DFT results

Mn1 Mo2 Pt4 V1 (Cmmm) by DFT-LDA → total magnetic moment per atom 0.29 μB per atom
RbNaZn2Sb2 (P-3m1) by GGA-PBEsol → heat of formation -0.32 eV per atom
Ge1 S2 Sc3 (P-3m1) by r²SCAN → mean atomic volume 18.9 Å³/atom
C2 Sb1 V4 Zn1 (P-6m2) by HISS+SOC → theoretical band gap 0.00 eV
Cu1 Pd1 Ti1 (I4mm), with the lattice vectors of HfPdCu by r²SCAN → mean density of states in a window of roughly ±0.2 eV centred on E_F 0.552 states/eV per atom, mean carrier speed at the Fermi energy 3.251 10⁵ m/s, Drude ħω_p (rms average over x, y and z) 3.522 eV, in-plane Drude plasma frequency 3.669 eV, ħω_p,c 3.207 eV, directionally averaged resistivity–mean free path product 15.88 10⁻¹⁶ Ω m²
Ta2O5 (Pmmn), -0.8% biaxial strain in the (100) plane by PET-OMAD-S (machine-learned potential) → mean atomic volume 13.6 Å³/atom [measured: unstrained Ta2O5 (Pmmm): volume 12.73 Å³/atom (diffraction)]
niobium (Fddd), +0.75% equibiaxial strain in (010) by PET-OMAD-S (machine-learned potential) → mean atomic volume 17.9 Å³/atom [measured: unstrained Nb (Im-3m): volume 18.07 Å³/atom (diffraction)]
Co1 La2 Sn1 (R3m), -1.6% equibiaxial strain in (11-20) by r²SCAN → theoretical band gap 0.00 eV
Hf1 Se1 Te1 (C2/m), at 4 gigapascals by r2SCAN+rVV10 → mean density of states in a window of roughly ±0.2 eV centred on E_F 0.100 states/eV per atom
Co6Zn3Si2Ge (Cmmm), -1% biaxial strain in the (001) plane by SevenNet-0 (machine-learned potential) (remark: without LO-TO splitting) → ω_max(Γ) 364 1/cm
Ag1 In2 Li1 S3 Se1 (P1) by MACE-MPA-0+D3(BJ) (machine-learned potential) → aggregate shear-wave velocity V_S 1.776 km/s, Debye temperature Θ_D from the average sound velocity 206.3 K
F6 Na1 Ru1 (R-3), +0.5% equibiaxial strain in (0001) by r²SCAN → lowest optical phonon frequency at Γ (imaginary shown as negative) 80.52 1/cm
Al3GaS2Se4 (Cm) by GGA-PBEsol (remark: doubtful) → m_e* 0.41 mₑ
Al2 Ga1 In2 Sb5 (R3m) by r2SCAN+D3(BJ)-ATM → mean atomic volume 31.2 Å³/atom
Co2 Cu1 Nb1 (Fm-3m), +1.5% equibiaxial strain in (001) by r²SCAN → density ρ 9.274 g cm⁻³, average nearest-neighbour interatomic distance 2.518 Å, shortest Nb–neighbor distance in the first coordination shell 2.518 Å, maximum first-shell Nb–neighbour separation r_max 2.518 Å, strain perpendicular to the (001) plane -2.128 %
scandium(III) sulfide (C2/m) by PET-MAD-S 1.6 (machine-learned potential) → mean atomic volume 21.3 Å³/atom
MoSi2-type Zr2Pd (I4/mmm) by vdW-DF-cx → lowest optical phonon frequency at Γ (imaginary shown as negative) 127.8 1/cm
Au1 Cd1 Ni1 Sr1 (R3m), +1.5% equibiaxial strain in (11-20) by r²SCAN → theoretical band gap 0.00 eV
B1 Ba2 Ga1 K2 O6 (Cm) by GGA-PBEsol → mean atomic volume 16.6 Å³/atom
Au2 Mg1 Sn1 Te4 (I-4) by SevenNet-l3i5 (machine-learned potential) → single-crystal elastic constant C44 14.76 GPa, VRH Poisson's ratio 0.388, longitudinal sound velocity v_l (polycrystalline) 2.995 km/s, aggregate shear-wave velocity V_S 1.283 km/s, Debye temperature Θ_D from the average sound velocity 133.6 K
Mo3 Ni1 Rh2 (P-6m2) by HSEsol → mean atomic volume 13.6 Å³/atom
Al1 In1 P1 Sb1 (P2221) by GAM (remark: without LO-TO splitting) → ω_max(Γ) 345 1/cm
Cd1 Pb1 S1 Se1 (P-6m2), with the lattice vectors of MgPbSSe by r2SCAN+rVV10 → average nearest-neighbour interatomic distance 2.816 Å, mean bond length between the Cd site and its 7 nearest neighbours 2.806 Å
Mo6 Nb1 (R-3m) by GGA-PBEsol → mean density of states in a window of roughly ±0.2 eV centred on E_F 0.518 states/eV per atom, Voigt–Reuss–Hill shear modulus 122.3 GPa, Young's modulus E in the Hill approximation 318.3 GPa, single-crystal elastic constant C11 421.5 GPa, single-crystal elastic constant C12 177.0 GPa, single-crystal elastic constant C13 200.3 GPa